First-principles data

| crystal | symmetry | case | lab value | method | remark | result |
|---|---|---|---|---|---|---|
| NbGe | P213 | (001) surface, 15.3 Å film | - | hybrid DFT (HSE06) | doubtful: it includes the strain energy of another functional's geometry | surface energy per unit area 1.88 J/m² |
| CaInClBr2 (100) | Cmcm | film thickness 8.5 Å | - | hybrid DFT (HSE06) | - | calculated direct band gap 3.563 eV |
| RhTeBr | P3m1 | - | - | rVV10 | - | formation enthalpy -0.51 eV atom⁻¹ |
| Mg5Pt2 | P-1 | neutral missing Mg atom (next to 4 Mg and 4 Pt), supercell of 28 atoms | - | hybrid DFT (HSE06) | - | DOS within ~0.4 eV of EF 0.311 states/eV per atom |
| TiOsRuSi | F-43m | - | - | DFT (r2SCAN) | - | calculated highest occupied to lowest unoccupied eigenvalue gap 0.125 eV |
| Ti2HfIr2CoAl2 | P-4m2 | - | - | DFT (r2SCAN) | - | DOS within ~0.4 eV of EF 0.650 states/eV per atom |
| perovskite RbCaH3 | - | - | a = 4.547 Å (experimental value quoted from Sato et al.) | hybrid DFT (HSE06) | - | cell length a 4.529 Å; mass density 2.298 g/cm³; average nearest-neighbor distance 2.452 Å; Rb–neighbour distance averaged over the 12 closest atoms 3.203 Å |
| Sc4GeSe3 | I4/mmm | neutral missing Se atom (site 2 of 2), supercell of 32 atoms | - | DFT (r2SCAN) | - | DOS within ~0.4 eV of EF 0.433 states/eV per atom |
| NiPd3Cu2Sn2 | Pmmm | - | - | DFT (r2SCAN) | - | volume per atom 14.8 Å³/atom |
| Sb2S2Te | R-3m | sheet, 2-layer | - | PBEsol+D3 | - | IP 5.55 eV |
| SrCoZnP | P4/nmm | - | - | DFT (r2SCAN) | - | volume per atom 20.0 Å³/atom |
| In6GaN7 | R-3 | - | - | GFN1-xTB (tight binding) | - | G_Hill 71.56 GPa; polycrystalline Young's modulus (Hill) 179.5 GPa; elastic constant C11 211.5 GPa; elastic constant C12 66.86 GPa; elastic constant C13 86.49 GPa; elastic constant C33 193.5 GPa |
| CdHg2Zn3S6 | P3m1 | Ga-on-Zn substitution (site 1 of 3), 1/12 substitution | - | r²SCAN+SOC | - | ΔE_sub 1.14 eV |
| KSrBrI2 | Cmcm | neutral Sr on the I site, 30-atom simulation cell, with respect to the elemental phases | - | DFT (PBEsol) | - | E_form 5.02 eV |
| BaPt2As2 | I4/mmm | neutral Ba vacancy, 25-atom cell, from the pure elements | - | r²SCAN+SOC | doubtful: it includes the strain energy of another functional's geometry | E_form 4.19 eV |
| YZrGe (100) | P4/nmm | film thickness 8.3 Å | - | PET-MAD-S 1.6 (machine-learned potential) | - | surface energy per unit area 1.58 J/m² |
| Mn2IrAl | F-43m | - | - | DFT (r2SCAN) | - | DOS within ~0.2 eV of EF 0.202 states/eV per atom; Fermi velocity averaged over the Fermi surface 7.343 10⁵ m/s; spin polarization ratio near the Fermi energy 88.56 %; highest spin magnetic moment among all atomic sites 4.012 μB |
| V3Mo3Si2 (10-10) | R32 | film thickness 9.7 Å | - | DFT (r2SCAN) | - | DOS within ~0.2 eV of EF 0.800 states/eV per atom |
| Ba3SnN | P63/mmc | neutral missing Ba atom, supercell of 30 atoms | - | hybrid DFT (HSE06) | - | DOS within ~0.4 eV of EF 0.794 states/eV per atom |
| CaRuO4 | I41/amd | La-on-Ca substitution, 1/6 substitution | - | DFT (r2SCAN) | doubtful | net spin magnetic moment per cell 0.054 μB; highest spin magnetic moment among all atomic sites 0.887 μB |
| YPt4Ge | - | (001) film, about 14 Å thick (on the ordered crystal's own axes), with La for the outermost Y | - | hybrid DFT (HSE06) | - | DOS within ~0.2 eV of EF 0.271 states/eV per atom |
| Zr4PtCu | - | (100) film, ~10 Å thick, outermost Zr replaced by Hf | - | DFT (r2SCAN) | - | vacuum work function 3.45 eV |
| Nb3VN5 | Cm | - | - | AM05 | doubtful: it includes the strain energy of another functional's geometry | formation enthalpy -1.33 eV atom⁻¹ |
| AcAt3 (0001) | P63/m | film thickness 7.4 Å | - | hybrid DFT (HSE06) | - | average nearest-neighbor distance 3.420 Å; z_max − z_min of the slab's atomic positions 5.550 Å; shortest interatomic distance 3.374 Å |